Relaxed structures from a DFT study of InSb (F-43m) with Bi on 1.56% of the Sb sites (2.3×10²⁰ cm⁻³); periodic array of neutral dopants, at the undoped r2SCAN+rVV10 lattice

They can include metastable forms, forms that only their symmetry keeps from distorting, and reference structures, such as a clean host or a free molecule. Many lattices were held, and may come from another functional.

A doped cell (1 Bi, 64 In and 63 Sb atoms), relaxed in r2SCAN on the undoped crystal's lattice:
128
Lattice="0 13.0415 13.0415 13.0415 0 13.0415 13.0415 13.0415 0" pbc="T T T"
In 6.521 6.521 0
Sb 1.641 1.628 1.619
Sb 4.89 4.891 1.63
Sb 8.15 8.151 1.63
Sb 11.413 11.401 1.619
In 3.263 0.001 3.261
In 6.521 3.262 3.259
In 3.267 6.528 3.26
In 9.78 6.52 3.259
In 6.514 9.774 3.26
In 13.041 9.779 3.261
Sb 4.893 1.63 4.891
Sb 1.641 4.901 4.892
Sb 8.151 4.89 4.89
Sb 11.411 8.149 4.891
Sb 4.891 8.151 4.895
Sb 8.14 11.401 4.892
Sb 14.682 11.401 4.889
Bi 11.411 14.672 4.891
In 6.521 -0.001 6.522
In 3.263 3.26 6.52
In 9.781 3.26 6.521
In 6.522 6.52 6.522
In 13.043 6.52 6.522
In 3.259 9.782 6.522
In 9.782 9.779 6.52
In 13.074 13.009 6.553
Sb 8.151 1.63 8.151
Sb 4.89 4.891 8.151
Sb 11.412 4.89 8.151
Sb 1.63 8.151 8.151
Sb 8.151 8.151 8.151
Sb 14.672 8.151 8.151
Sb 4.891 11.411 8.151
Sb 11.409 11.401 8.162
Sb 17.932 11.411 8.151
Sb 8.14 14.67 8.162
Sb 14.682 14.674 8.162
Sb 11.413 17.943 8.162
In 9.78 -0.001 9.781
In 6.522 3.261 9.78
In 13.043 3.262 9.781
In 3.26 6.521 9.781
In 9.78 6.52 9.78
In 16.302 6.521 9.781
In 0.001 9.782 9.78
In 6.521 9.781 9.781
In 13.042 9.774 9.788
In 19.562 9.781 9.781
In 3.259 13.041 9.78
In 9.782 13.042 9.784
In 16.309 13.041 9.788
In 6.514 16.302 9.788
In 13.041 16.301 9.784
In 9.781 19.569 9.788
Sb 11.411 1.63 11.409
Sb 8.151 4.891 11.411
Sb 14.672 4.891 11.412
Sb 4.891 8.151 11.411
Sb 11.407 8.151 11.411
Sb 17.932 8.151 11.411
Sb 1.63 11.411 11.411
Sb 8.151 11.411 11.411
Sb 14.672 11.411 11.411
Sb 21.192 11.411 11.412
Sb 4.891 14.667 11.411
Sb 11.411 14.672 11.413
Sb 17.932 14.676 11.411
Sb 8.15 17.933 11.411
Sb 14.672 17.932 11.411
Sb 11.416 21.192 11.411
In 13.041 0.001 13.039
In 9.782 3.26 13.039
In 6.521 6.521 13.042
In 13.042 6.528 13.035
In 3.26 9.781 13.042
In 9.78 9.782 13.042
In 16.302 9.781 13.042
In 6.522 13.041 13.042
In 13.043 13.04 13.042
In 19.555 13.041 13.035
In 3.267 16.302 13.035
In 9.78 16.303 13.042
In 16.301 16.303 13.042
In 13.042 19.561 13.042
In 9.781 22.816 13.035
Sb 11.409 4.901 14.661
Sb 8.151 8.151 14.672
Sb 14.672 8.151 14.671
Sb 4.89 11.411 14.672
Sb 11.412 11.411 14.672
Sb 17.932 11.411 14.671
Sb 8.151 14.672 14.672
Sb 14.672 14.671 14.672
Sb 21.182 14.674 14.661
Sb 11.411 17.932 14.672
Sb 17.932 17.932 14.672
Sb 14.672 21.193 14.672
In 13.074 3.293 16.269
In 9.782 6.523 16.303
In 6.522 9.782 16.301
In 13.043 9.781 16.301
In 9.781 13.041 16.302
In 16.301 13.04 16.301
In 22.79 13.009 16.269
In 13.042 16.302 16.302
In 19.56 16.301 16.303
In 16.301 19.561 16.301
Sb 11.411 8.153 17.932
Sb 8.151 11.411 17.932
Sb 14.672 11.411 17.932
Sb 11.411 14.672 17.932
Sb 17.93 14.672 17.932
Sb 14.672 17.932 17.932
Sb 21.182 17.943 17.93
Sb 17.932 21.192 17.928
In 13.041 6.523 19.561
In 9.78 9.781 19.563
In 13.042 13.041 19.562
In 19.56 13.042 19.561
In 16.301 16.303 19.563
In 22.79 16.334 19.595
In 19.555 19.569 19.563
In 16.309 22.816 19.563
Sb 11.411 11.411 21.192
Sb 14.672 14.672 21.192
Sb 17.932 17.933 21.193
Sb 21.192 21.192 21.193
